TlBaCu4Se4 (Cmmm); r²SCAN; shear modulus μ: 19 GPa; Young's modulus (Y): 52 GPa
NiPt3Si4 (P21/m); r²SCAN; volume per atom: 14.3 Å³/atom
LiPdH2 (P4/mmm); GGA-PBEsol; magnetic moment: 0.00 μ_B/atom
ordered SnSe0.75S0.25 (R-3m); r2SCAN+rVV10; bulk modulus: 28 GPa
PbCu2O2 (C2/c), temperature: 300; r2SCAN+U; κ_L along c at 300 K (r2SCAN+U, phonon BTE): 2.36 W/m·K
phosphoryl nitride (I4_1/a); a learned potential, quasi-harmonic to first order, on a structure that the potential relaxed and DFT didn't; average linear thermal expansion coefficient at 300 K (machine-learning potential): 6.9 10⁻⁶/K; mean Grüneisen constant at 300 K using a machine-learned force field: 0.13; thermal pressure coefficient at 300 K from a machine-learning potential: 0.20 MPa/K; α_a(300 K) from a machine-learned interatomic potential: -2.8 10⁻⁶/K; α_b (300 K, MLIP): -2.8 10⁻⁶/K; linear thermal expansion coefficient α_c at 300 K calculated with a machine learning interatomic potential: 26.3 10⁻⁶/K
ordered Mg0.5Zn0.5O (Pna2_1); HSE06; calculated direct band gap: 3.89 eV [measured: Mg0.5Zn0.5O (alloy, P63mc): band gap 4.5 eV (film)]
Mg6PdO8 (Fm-3m); HSE06; formation enthalpy: -2.34 eV/atom
NaBi3S4 (C2/m); G0W0 from r2SCAN; G0W0 band narrowing at the Fermi level (r2SCAN starting point): -1 %; occupied bandwidth from G₀W₀ on top of r²SCAN: 6.77 eV; G_0W_0(r²SCAN) QP spectral weight Z at the Fermi energy: 0.72
Cu4SiS5 (I-4); r²SCAN; ρ_calc: 4.23 g/cc; formation energy with respect to competing phases: 0 meV/atom; energy of cohesion: 3.98 eV/atom; electronic DOS g(E_F): 0.61 per eV per atom
Mo2IrB2 (Pnnm); Meep, on r2SCAN; contrast of the reticle's dense line/space pattern: 93.9 %; best focus (BF) difference between two pitches on the photomask: 6.3 nm
PbCdSiS4 (P212121); r2SCAN+rVV10; bulk modulus: 35 GPa